When NbRh4Sb [I4/mmm] is calculated with r2SCAN, the mean atomic volume is 17.8 Å^3/atom.
We ran r2SCAN on the (01-15) surface of KTiO(OH)3 [R-3c] and found that its E_surf is 0.29 J m⁻².
When Cd4S7 [R3] is calculated with r2SCAN, the bulk modulus K is 54 GPa.
When Na3Fe4O8 [P-1] is calculated with r²SCAN+U+rVV10 (remark: the magnetic order is undecided), the largest atomic magnetic moment is 3.96 Bohr magnetons, the saturation magnetisation μ_0M_s is 0.63 T and the energy by which FM order is favored over the best competing order is -7.2 meV per magnetic atom.
We ran r2SCAN on La2Y5Hf6N15 [Cm] and found that its bulk modulus K is 188 GPa.
When Rb2HfO2(O2) [C2/c] is calculated with r2SCAN, the mean atomic volume is 17.9 Å^3/atom.
We ran r²SCAN+rVV10 on CsMgScSe3 [Cmcm] and found that its formation energy from the elements is -1.72 eV atom⁻¹.
In experiments on In0.5Ga0.5N (alloy, wurtzite, P63mc), the band gap is 1.75 eV (film, 295 K, optical absorption). When InGaN2 [P-4m2] is calculated with HSE06, the computed E_g^dir is 0.99 eV and the bandgap calculated with spin–orbit coupling (SOC) is 0.99 eV.
We ran r2SCAN on Fe2ZrSi [Fm-3m] and found that its magnetization M is 0.00 μB/atom.
We ran r2SCAN on Ba4Pb2Ga3Ta3O18 [Imm2] and found that its theoretical density is 8.58 g/cc, its signed distance to the hull of all other phases (positive above) is 24 meV atom⁻¹ and its cohesive energy per atom is 5.96 eV atom⁻¹.
We ran r2SCAN on LuCo2Si2 [I4/mmm] and found that its mean atomic volume is 13.9 Å^3/atom.
When Li2Mo6Se3S3 [P-3] is calculated with HSE06, the computed E_g^dir is 0.48 eV.
We ran r²SCAN+rVV10 on WMoO6 [Pmn21] and found that its formation energy from the elements is -2.16 eV atom⁻¹.
When Ni4GeSi [P21/m] is calculated with r2SCAN, the bulk modulus K is 196 GPa.
We ran r2SCAN on Ru7Nb9O32 [Fmm2] and found that its theoretical density is 6.32 g/cc, its signed distance to the hull of all other phases (positive above) is 31 meV atom⁻¹, its cohesive energy per atom is 6.24 eV atom⁻¹ and its DOS(E_F) is 0.15 per eV per atom.
We ran LDA on Co3NiSi8 [Pm-3m] and found that its computed energy gap is 0.00 eV.